{"compound": "Cs2PdAs2", "space_group": "Cmcm", "method": "PET-OMat-S (machine-learned potential)", "E_form [eV/atom]": -0.5}
{"compound": "rocksalt zinc oxide", "space_group": "Fm-3m, cubic", "system": "initial structure: C2/c", "method": "MACE-MPA-0 (machine-learned potential)", "E_form [eV/atom]": -1.4, "experiment": "ZnO (P63mc): formation enthalpy = -348.28 kJ/mol (298.15 K)"}
{"compound": "AlNO4", "space_group": "P3_121, trigonal", "method": "MACE-MPA-0 (machine-learned potential)", "E_form [eV/atom]": -1.1}
{"compound": "Nb2S2SeTe", "space_group": "P3m1", "method": "r²SCAN", "remark": "doubtful: it includes the strain energy of another functional's geometry", "E_form [eV/atom]": -0.9}
{"compound": "PbSi2C2Sn", "space_group": "P3m1, trigonal", "method": "PET-OMat-S (machine-learned potential)", "E_form [eV/atom]": 0.1}
{"compound": "W2Co3P", "space_group": "P6_3/mmc, hexagonal", "method": "GGA-PBE", "E_form [eV/atom]": -0.3}
{"compound": "α-cristobalite SiO2", "space_group": "P41212", "method": "GGA-PBE", "E_form [eV/atom]": -2.8, "experiment": "formation enthalpy = -908.3 kJ/mol, or -3.138 eV/atom (298 K)"}
{"compound": "CoNi2Sn6", "space_group": "I4/mmm, tetragonal", "method": "GGA-PBEsol", "remark": "doubtful: it includes the strain energy of another functional's geometry", "E_form [eV/atom]": -0.2}
{"compound": "Hf3Ti2Si3", "space_group": "P6_3/mcm, hexagonal", "method": "GGA-PBEsol", "E_form [eV/atom]": -0.9}
{"compound": "ordered ZnS0.5Se0.5", "space_group": "P3m1, trigonal", "method": "GGA-PBE", "E_form [eV/atom]": -0.8}
{"compound": "PbGe9", "space_group": "Imm2, orthorhombic", "method": "PET-OMat-S (machine-learned potential)", "E_form [eV/atom]": 0.1}
{"compound": "ZrMoNi6", "space_group": "Pmm2", "method": "WC", "remark": "doubtful: it includes the strain energy of another functional's geometry", "E_form [eV/atom]": -0.3}
{"compound": "IrCu2NiAl4", "space_group": "Pmm2, orthorhombic", "method": "DFT-LDA", "remark": "doubtful: it includes the strain energy of another functional's geometry", "E_form [eV/atom]": -0.5}
{"compound": "PtAgNiAl", "space_group": "Pmmm, orthorhombic", "method": "SCAN", "remark": "doubtful: it includes the strain energy of another functional's geometry", "E_form [eV/atom]": -0.5}
{"compound": "AlHg", "space_group": "P-6m2, hexagonal", "method": "PET-MAD-S 1.6 (machine-learned potential)", "remark": "doubtful: it relaxed to a cell whose proportions differ from the given one's by over 8%", "E_form [eV/atom]": 0.2}
{"compound": "BiSb3Se6", "system": "sheet", "method": "MACE-MPA-0 (machine-learned potential)", "E_form [eV/atom]": -0.3}
{"compound": "SrTiNi2Bi2", "space_group": "R3m, rhombohedral", "method": "PET-OMat-S (machine-learned potential)", "E_form [eV/atom]": -0.3}
{"compound": "Hf4CN3", "space_group": "Pm-3m, cubic", "method": "PET-OMat-S (machine-learned potential)", "E_form [eV/atom]": -1.6}
{"compound": "Sc4Ti3O12", "space_group": "R-3, rhombohedral", "method": "GGA-PBE", "E_form [eV/atom]": -3.2}
{"compound": "ZrWSe4", "space_group": "P2/m, monoclinic", "method": "optB88-vdW", "E_form [eV/atom]": -0.8}
{"compound": "Hf4ZrTa5Si6", "space_group": "P3, trigonal", "method": "PET-OMAD-S (machine-learned potential)", "E_form [eV/atom]": -0.7}
{"compound": "CuCd", "space_group": "Pm-3m, cubic", "method": "PET-OMat-S (machine-learned potential)", "E_form [eV/atom]": 0.1}
{"compound": "Mn2Se3O8", "space_group": "C2/c, monoclinic", "method": "PBE+U", "E_form [eV/atom]": -1.6}
{"compound": "W2TiVO8", "space_group": "Cmm2, orthorhombic", "method": "r²SCAN", "E_form [eV/atom]": -2.5}
{"compound": "ordered Ga0.5Al0.5P0.25Sb0.75", "space_group": "P-4m2, tetragonal", "method": "MACE-MPA-0 (machine-learned potential)", "E_form [eV/atom]": -0.2}
{"compound": "ordered Ti0.5Zr0.5O2", "space_group": "P-4m2, tetragonal", "method": "GGA-PBE", "remark": "doubtful: it includes the strain energy of another functional's geometry", "E_form [eV/atom]": -3.1, "experiment": "ZrTiO4 (Pbcn): formation enthalpy = -2024.1 kJ/mol (298 K)"}
{"compound": "BaSnSO6", "space_group": "F-43m, cubic", "method": "GGA-PBEsol", "E_form [eV/atom]": -1.3}
{"compound": "CaLa2HfZn4", "space_group": "R-3m", "method": "GGA-PBEsol", "E_form [eV/atom]": -0.2}
{"compound": "ordered In0.5Ga0.5N", "space_group": "R-3m, rhombohedral", "method": "r²SCAN+D3(BJ)-ATM+SOC", "remark": "doubtful: it includes the strain energy of another functional's geometry", "E_form [eV/atom]": 0.0}
{"compound": "scandium tantalate", "space_group": "P-4m2, tetragonal", "method": "GGA-PBE", "E_form [eV/atom]": -3.0}
{"compound": "PtTa2S4Se2", "system": "sheet", "method": "SevenNet-l3i5 (machine-learned potential)", "E_form [eV/atom]": -0.8}
{"compound": "Co3Ag3Sn2", "space_group": "R3m", "method": "DFT-LDA", "remark": "doubtful", "E_form [eV/atom]": 0.3}